Calculated properties

formula	space group	case	functional	remark	result	lab value
ordered Mg₀.₇₅Cd₀.₂₅Te	P4̄3m, No. 215	at 4 GPa	HSE06 hybrid DFT	-	calculated E_gap 3.02 eV	Mg0.75Cd0.25Te (alloy, F-43m): band gap 2.8 eV (film)
HfMoS4	Pm	-	rVV10	-	bulk modulus B_0 50 GPa	-
InAlPSb	P21/m	-	DFT (PBEsol)	-	bulk modulus B_0 46 GPa	-
Cu₂RhSc	I4/mmm, No. 139	-	DFT (PBEsol)	-	ρ(300 K) 10.9 uOhm cm	-
VCr3B2	Fmm2	-	HSE06 hybrid DFT	-	DOS within ~0.2 eV of E_F 0.435 states/eV per atom	-
ordered LaHf₀.₅Zr₀.₅NO₂	C2, No. 5	-	DFT (PBEsol)	-	hole effective mass m_h* harmonically averaged over directions 1.148 mₑ; G_VRH 91.75 GPa; VRH Young's modulus 235.4 GPa; Γ-point frequency of the computational cell's topmost phonon branch 816.0 1/cm; energy of mixing ΔE_mix (reference states: LaHfNO₂ and LaZrNO₂, both in space group I212121) 0.026 meV atom⁻¹; VRH Poisson's ratio 0.283	-
B19 PtMo	-	-	DFT-LDA	-	DOS within ~0.2 eV of E_F 0.752 states/eV per atom; ⟨v_F⟩ 3.667 10⁵ m/s	-
ordered Ba₀.₂₅Sr₀.₇₅LiSb	C2/m, No. 12	-	HSE06 hybrid DFT	-	ΔE_f -1.09 eV/atom	-
Cs2NaAsCl6	Fm-3m	-	r2SCAN meta-GGA	-	density 3.300 g/cm^3; nearest-neighbor distance averaged over all atoms 2.770 Å; a-axis lattice constant 10.51 Å; average nearest-neighbor distance at the 6-coordinate As site 2.501 Å	-
Zn₄Hg₂S₃Se₃	P3m1, No. 156	-	r2SCAN meta-GGA	without LO-TO splitting	highest optical phonon frequency at Γ 331 1/cm	-
ordered Ga₀.₈Al₀.₂P₀.₆As₀.₄	Imm2, No. 44	-	MACE-MPA-0 (machine-learned potential)	-	G_VRH 41.32 GPa; VRH Young's modulus 105.7 GPa; VRH Poisson's ratio 0.279; empirical Vickers hardness estimate 6.240 GPa; longitudinal sound speed in the polycrystalline material 5.691 km s⁻¹; transverse acoustic velocity v_T in polycrystalline form 3.151 km s⁻¹	-
SnZrO₄	P2₁/c, No. 14	-	DFT (PBEsol)	-	Debye temperature Θ_D from the average sound velocity 547.4 K	-
La2AuAl7	P4mm	-	DFT (PBEsol)	without LO-TO splitting	highest optical phonon frequency at Γ 397 1/cm	-
MgAu₂Hf	P4/mmm, No. 123	-	DFT-LDA	-	DOS within ~0.2 eV of E_F 0.717 states/eV per atom; ⟨v_F⟩ 5.059 10⁵ m/s	-
α-Si3N4	P31c	+4.5% shear strain between [0001] and [11-20]	HSE06 hybrid DFT	-	calculated minimum direct band gap 6.079 eV	unstrained Si3N4 (P31c): optical gap 5.6 eV (powder, diffuse reflectance edge)
InZr₄MgC₂	P6̄m2, No. 187	-	r2SCAN meta-GGA	-	DOS within ~0.2 eV of E_F 0.542 states/eV per atom	-
CaZnOS (calcium zinc oxysulfide)	P6₃mc, No. 186	+1.5% [112̄0] uniaxial strain	r2SCAN meta-GGA	-	volume per atom 17.4 Å3/atom	-
Co₃Ta₈Si	P422, No. 89	-	HSE06 hybrid DFT	-	bulk modulus B_0 238 GPa	-
AgZn5	P-62m	-	HISS	-	DOS within ~0.4 eV of E_F 0.139 states/eV per atom	-
SiO2	C2221	+4.5% uniaxial strain along [001]	r2SCAN meta-GGA	doubtful: the cell's symmetry or starting geometry may have kept it from a lower structure	density 2.121 g/cm^3; nearest-neighbor distance averaged over all atoms 1.607 Å; shortest O nearest-neighbour distance 1.603 Å; maximum first-shell O–neighbour separation r_max 1.611 Å; average transverse strain 0.368 %	unstrained SiO2 (α-tridymite, C2221): density 2.26 g/cm³ (natural mineral)
Sn₃HfS₃Se₅	P3m1, No. 156	-	DFT-LDA	-	hole effective mass m_h* harmonically averaged over directions 0.585 mₑ	-
ordered Ba₀.₂₅Ca₀.₇₅ZnGe	C2/m, No. 12	-2.4% strain along [001], no Poisson relaxation	HSE06 hybrid DFT	-	calculated E_gap 0.00 eV	-
CuBa₂Si	R3m, No. 160	lattice fixed to that of Ba₂PtSi	r2SCAN meta-GGA	-	ρ(300 K) 59.0 uOhm cm	-
MoW2N6	C222	at 1 GPa	r2SCAN meta-GGA	-	volume per atom 20.5 Å3/atom	-
Mg₃NSb	Pm3̄m, No. 221	-	r2SCAN meta-GGA	without LO-TO splitting	highest optical phonon frequency at Γ 458 1/cm	-
Zn2PN3	Cmc21	-2% biaxial strain in the (010) plane	r2SCAN meta-GGA	-	volume per atom 10.2 Å3/atom	-
Ga₂Hf₆C	P4/mmm, No. 123	lattice fixed to that of Ti₆Ga₂C	r2SCAN meta-GGA	-	nearest-neighbor distance averaged over all atoms 2.416 Å; avg. 1NN shell distance (Hf site) 2.700 Å	-
TiMnNiAl	F-43m	-	r2SCAN meta-GGA	-	lowest zone-centre optic mode frequency (negative when imaginary) 259.9 1/cm	-
Zn₆Cu₂Ag₂LuLa	Imm2, No. 44	-0.8% (010) biaxial strain	HSEsol	-	volume per atom 17.0 Å3/atom	-
GaCuCaSr	Amm2, No. 38	-	PET-OMat-S (machine-learned potential)	without LO-TO splitting	highest optical phonon frequency at Γ 187 1/cm	-
Zr3Te	Pm-3m	-	DFT (PBEsol)	-	ΔE_f -0.41 eV/atom	-
Pd₄CdSc	F4̄3m, No. 216	lattice fixed to that of ScCdNi₄	DFT (PBEsol)	without LO-TO splitting	highest optical phonon frequency at Γ 515 1/cm	-